We ran LDA on the (1 1 0) surface of cubic potassium borohydride in No. 216 (7.1 Å slab) and found that its calculated direct gap Eg,dir is 5.252 eV. As measured, bulk SiO2 (P42/mnm) has an optical gap of 8.75 eV (single crystal, 290 K, optical absorption threshold). When the (10-10) surface of alpha-quartz silica (11.6 Å slab) is calculated with PBE, the calculated direct gap Eg,dir is 2.393 eV. When Mo3WS4Se4 in No. 160 is calculated with PBE+D3(BJ), the calculated direct gap Eg,dir is 1.395 eV. In the lab, bulk MgSe (zinc blende, F-43m) shows a band gap of 4.05 eV (300 K). We ran HSE06@PBE on the (10-10) surface of wurtzite magnesium selenide in No. 186 (7.3 Å slab) and found that its calculated direct gap Eg,dir is 3.698 eV. When the (0 0 1) surface of indium(I) chloride in No. 63 (11.2 Å slab) is calculated with HSE06@PBE, the calculated direct gap Eg,dir is 2.492 eV. Experimentally, bulk Ta2O5 (Amm2) has a band gap of 4.0 eV (powder, diffuse reflectance). We ran PBE on the (0 1 0) surface of tantalum pentoxide in No. 65 (6.6 Å slab) and found that its calculated direct gap Eg,dir is 2.918 eV. Experiment gives GaTe0.5Se0.5 (alloy, monoclinic, C2/m) a band gap of 1.8 eV (nanostructure, photoluminescence). When a 2D sheet of ordered GaTe0.5Se0.5 in No. 160 (3 layers thick) is calculated with HSE06@PBE, the calculated direct gap Eg,dir is 1.302 eV. When a 2D sheet of ordered CdI1.5Cl0.5 in No. 166 (3 layers thick) is calculated with HSE06@PBE, the calculated direct gap Eg,dir is 2.891 eV. As measured, bulk SnSe2 (CdI2 type, P-3m1) has a smallest direct gap of 1.97 eV (single crystal, 77 K, allowed direct transitions, optical absorption edge). We ran r2SCAN+rVV10 on a 2D sheet of 1T-tin diselenide (4 layers thick) and found that its calculated direct gap Eg,dir is 1.136 eV. When a sheet of ScSbSe2Te in R3m (1 layer) is calculated with r2SCAN, the calculated direct gap Eg,dir is 0.822 eV. We ran HSE06@PBE on the (0 0 1) surface of Y2HfO5 in No. 63 (5.4 Å slab) and found that its calculated direct gap Eg,dir is 4.237 eV. In experiments on ZnTe (P63mc), the band gap is 2.3 eV (nanostructure, micro-photoluminescence of single nanowires at room temperature). When wurtzite zinc telluride is calculated with HSE06@PBE, the calculated direct gap Eg,dir is 2.271 eV. We ran HSE06 on a 2D sheet of SnSSe in No. 12 (2 layers thick) and found that its calculated direct gap Eg,dir is 1.770 eV. When a 2D sheet of HfPtS4 in No. 10 (1-layer slab) is calculated with r2SCAN+D3(BJ) (remark: doubtful: the cell's symmetry or starting geometry may have kept it from a lower structure), the calculated direct gap Eg,dir is 1.382 eV. We ran HSE06@PBE on a 2D sheet of tin(IV) fluoride in No. 139 (2 layers thick) and found that its calculated direct gap Eg,dir is 6.270 eV. We ran LDA on the (11-20) surface of Ge4Si3C in No. 156 (3.7 Å slab) and found that its calculated direct gap Eg,dir is 0.827 eV.